crystal	space group	case	theory	result	expt.
In3GaSnSe3S	Pa-3	-	r2SCAN+rVV10	calculated energy gap 1.6 eV	-
Ta2FeAl3	P63/mmc	-	r²SCAN	mean E_vac for a set of vacancies 2.35 eV	-
Th₃As₅S	C2/m, #12	(001) face	RPBE	energy of oxygen adsorption with the revised Perdew–Burke–Ernzerhof (RPBE) functional -0.02 eV	-
Ca3Ir4Ge13	Pm-3n	(211) surface	r²SCAN	surface formation energy 1.1 J m-2	-
CuSc₃₁Se₃₂S₁₆	C2/m, #12	-	r2SCANh	magnetization M 0.0 μB/atom	-
Ho₃Cu₃AlSi₂	P6̄2m, #189	(112̄0) face	r²SCAN	surface formation energy 1.6 J m-2	-
TlSiTe2	I-42m	-	r2SCAN+rVV10	magnetization M 0.0 μB/atom	-
CoCu₃Al₄	P4/mmm, #123	-	r²SCAN	site magnetic moment (max.) 0.88 Bohr magnetons; magnetisation μ_0M 0.00 T; magnitude of the spin polarization at the Fermi level 0.00 %; min(E_non-FM) − E_FM -6 meV per magnetic atom	-
Ti₃Nb₂N₆	Cmmm, #65	-	r²SCAN	ρ 5.94 g cm⁻³; E_compound − E_competing phases 44 meV atom⁻¹; cohesive energy of the solid 6.63 eV atom⁻¹; density of states at the Fermi level 0.22 per eV per atom	-
lead zirconate	P2₁/c, #14	-	r²SCAN	cell volume per atom 15 Å³ per atom	PbZrO3 (Pbam): volume 14.27 Å³/atom (100 K, diffraction)
Nb₂Ga₂GeSi	Amm2, #38	(001) face	RPBE	energy of oxygen adsorption with the revised Perdew–Burke–Ernzerhof (RPBE) functional -0.17 eV	-
BiInS₃	P2₁/m, #11	-	r2SCAN+rVV10	particle elongation (Gibbs–Wulff construction) 1.1; equilibrium morphology flatness 1.31; Wulff area fraction of the main facet family 23 %; weighted surface energy of the Wulff shape 0.43 J m-2; formation energy ΔE_f for a 5 nm crystallite -0.508 eV atom⁻¹; degree of sphericity of the equilibrium crystal habit 0.91	-
Mn₂Al₅	Cmcm, #63	-	r²SCAN	cell volume per atom 15 Å³ per atom	-
AsTeSe	C2/m, #12	(201̄) face	RPBE	energy of hydrogen adsorption with the revised Perdew–Burke–Ernzerhof (RPBE) functional 0.64 eV	-
WTeSe	Pnnm, #58	-	r2SCAN+rVV10	compression modulus 44 GPa	-
LuNb₃O₆	P6₃22, #182	-	r²SCAN	compression modulus 172 GPa	-
NaSr2Y2Ge2O8(AsO4)	I41/acd	Ga on Ge's site	the study of a defect (r2SCAN, against HSE06's band edges, with one trapped carrier's self-interaction removed)	dopant defect formation energy with E_F at the centre of the gap 0.88 eV	-
CdZn₄S₅	P3m1, #156	-	HSE	calculated E_g^dir 2.58 eV	CdZn4S5 (alloy, F-43m): band gap 3.25 eV (film, 190 nm, optical absorption)
MnTi7O16	P2/m	-	r²SCAN	magnetization M 0.0 μB/atom	-
CdF2	P42/mnm	-	r2SCAN+rVV10	electron effective mass m* 0.45 m_0	CdF2 (Fm-3m): electron mass 0.4 m_e
LaOS	Cmce, #64	-	HSE	calculated E_g^dir 3.07 eV; calculated band gap with SOC 2.50 eV	band gap 2.56 eV (powder, diffuse reflectance)
HfNiAs	R3m, #160	compare: structure	RPBE	E_g (RPBE) 0.00 eV	-
Fe3Co2Ge3	Cmcm	-	r²SCAN	formation energy from the elements 0.0 eV atom⁻¹	-
Sc₉Ti₃N₁₃	R3, #146	-	HSE	calculated E_g^dir 2.08 eV	-
In3AlO6	R-3	-	G0W0 from r2SCAN, before the exciton	calculated E_g (G0W0, no excitonic correction) 3.81 eV	-
yttrium(III) telluride	Fddd, #70	-	HSE	calculated E_g^dir 1.17 eV; calculated band gap with SOC 0.85 eV	-
Mg2CdBe2Te5	P21	P on Te's site	the study of a defect (r2SCAN+rVV10, against HSE06's band edges, with one trapped carrier's self-interaction removed)	E_form (mid-gap Fermi level, growth conditions favoring the defect) 0.37 eV	-
KCuGeS₃	P222₁, #17	-	HSE	calculated E_g^dir 2.21 eV; calculated band gap with SOC 2.19 eV	-
Ca₂Ru₂O₇	Fd3̄m, #227	neutral vacant oxygen site (VO), oxygen chemical potential at its upper limit	r²SCAN	formation energy E_f 1.5 eV	-
Ni₃CrO₄(SeO₄)₂	P1̄, #2	-	r2SCAN+rVV10	compression modulus 92 GPa	-
Mn₃As₄	C2/m, #12	-	r²SCAN	compression modulus 59 GPa	-
MnPdHg	I4mm, #107	-	r²SCAN	ρ 11.93 g cm⁻³; E_compound − E_competing phases 96 meV atom⁻¹; cohesive energy of the solid 2.86 eV atom⁻¹; density of states at the Fermi level 0.32 per eV per atom	-